First-principles data

WSnSeS3, sheet; HSE06 (remark: doubtful); vacuum work function: 5.76 eV
hexagonal La2O3, -1% equibiaxial strain in (11-20); LDA; atomic volume: 15.7 Å³/atom; vs experimental value: unstrained La2O3 (Ia-3): volume = 18.62 Å³/atom (diffraction)
Cu4In3Sb2Sn3 in R3m; PBEsol; E_form: 0.00 eV/atom
AgCdS2Tl in P2/c; r2SCAN; atomic volume: 26.2 Å³/atom
Co2Si in Fm-3m; r2SCAN-L; net spin moment: 0.11 Bohr magnetons per atom
C2Sn2TiZr3 in P3m1, ε_[11-20] = +3.6%, uniaxial; r2SCAN+SOC; electronic density of states near the Fermi level (within about 0.2 eV): 0.409 states/eV per atom
CoPdAu2In in P3m1, +2% uniaxial strain along [0001]; HISS; electronic density of states near the Fermi level (within about 0.4 eV): 0.331 states/eV per atom; maximum spin magnetic moment on a single atom: 2.058 μB; strain energy: 3.179 meV per atom; applied uniaxial stress (σ > 0 for tension): 1.941 GPa
Ir7Pb6Y4 in Im-3m, lattice fixed to that of Y4Ir7Ge6; r2SCAN; electronic density of states near the Fermi level (within about 0.4 eV): 0.315 states/eV per atom; Voigt–Reuss–Hill shear modulus: 131.7 GPa; E_Hill: 345.9 GPa; elastic stiffness constant C11: 480.0 GPa; elastic stiffness constant C12: 223.5 GPa; elastic stiffness constant C44: 134.0 GPa
BiY2FeO6 in R3; r2SCAN+rVV10 (remark: not the ground state); net spin moment: 0.50 Bohr magnetons per atom
Ca2Te3Y in P-3m1; HSE06; electronic density of states near the Fermi level (within about 0.2 eV): 0.250 states/eV per atom; Voigt–Reuss–Hill shear modulus: 28.58 GPa; E_Hill: 71.35 GPa; elastic stiffness constant C11: 83.35 GPa; elastic stiffness constant C12: 24.16 GPa; elastic stiffness constant C13: 33.86 GPa
Ag2HfRb2Te4 in C2/m, -1% equibiaxial strain in (001); ωB97X; computed E_g^dir: 4.809 eV
BiScZr in I4/mmm; r2SCAN; atomic volume: 24.3 Å³/atom